Computed values

When Au in Fm-3m (under an applied pressure of 12 GPa) is calculated with PET-OMAD-S (machine-learned potential), the bulk modulus K is 225 GPa. In experiments on Au (fcc, Fm-3m) at ambient pressure, the bulk modulus is 166 GPa.
When C2SiTi in P-4m2 is calculated with PET-OMAD-S (machine-learned potential), the bulk modulus K is 185 GPa.
We ran AM05 on ω-Hf and found that its bulk modulus K is 115 GPa. In the lab, Hf (P63/mmc) shows a bulk modulus of 109 GPa.
When MgNiP in F-43m is calculated with DFT (LDA), the bulk modulus K is 126 GPa.
We ran DFT-PBEsol on MoN3TaW in P3m1 and found that its bulk modulus K is 377 GPa.
When InAl3As4 in R3m is calculated with DFT-PBEsol, the bulk modulus K is 67 GPa.
We ran DFT (LDA) on B2NP in P-4m2 and found that its bulk modulus K is 237 GPa.
We ran PET-OMat-S (machine-learned potential) on LiNi2Si in Fm-3m and found that its bulk modulus K is 154 GPa.
When Au2Lu in I4/mmm is calculated with PET-OMAD-S (machine-learned potential), the bulk modulus K is 109 GPa.
We ran DFT-PBE on antifluorite Li2O and found that its bulk modulus K is 81 GPa. In the lab, it shows a bulk modulus of 82 GPa (300 K, from elastic constants by inelastic neutron scattering).
When rocksalt CsF is calculated with PET-OMAD-S (machine-learned potential), the bulk modulus K is 26 GPa. Measurements on it find a bulk modulus of 25 GPa.
When Mo3Ta2 in R-3m is calculated with PET-OMat-S (machine-learned potential), the bulk modulus K is 230 GPa.
We ran DFT-r2SCAN on CuY in Pm-3m and found that its bulk modulus K is 75 GPa. When CuY (Pm-3m) is measured, the bulk modulus is 70.1 GPa (single crystal, from measured single-crystal elastic constants).
When Ca4SeTe3 in Pm-3m is calculated with PET-OMAD-S (machine-learned potential), the bulk modulus K is 37 GPa.
We ran DFT-PBEsol on CoTa2 in I4/mcm and found that its bulk modulus K is 241 GPa.
When antiperovskite AuK3O is calculated with DFT-PBEsol, the bulk modulus K is 21 GPa.
We ran DFT (LDA) on rock-salt SnSe in Fm-3m and found that its bulk modulus K is 60 GPa. In experiments on SnSe (Pnma), the bulk modulus is 31 GPa (isothermal).
We ran DFT-r2SCAN on C2MoTiV in R3m and found that its bulk modulus K is 244 GPa.
When Al in Fm-3m is calculated with DFT-PBEsol, the bulk modulus K is 83 GPa. In experiments on it, the bulk modulus is 75.2 GPa.
We ran DFT-PBE on InN2Sc in R-3m and found that its bulk modulus K is 179 GPa.
We ran DFT-PBEsol on Hg3S4Zn in P-43m and found that its bulk modulus K is 64 GPa.
When InAl2P2N in I-4m2 is calculated with DFT-PBEsol, the bulk modulus K is 98 GPa.
We ran DFT-PBE on B2 AlIr and found that its bulk modulus K is 230 GPa.
When Ta in Im-3m is calculated with DFT-r2SCAN, the bulk modulus K is 203 GPa. In experiments on it, the bulk modulus is 191 GPa (bcc).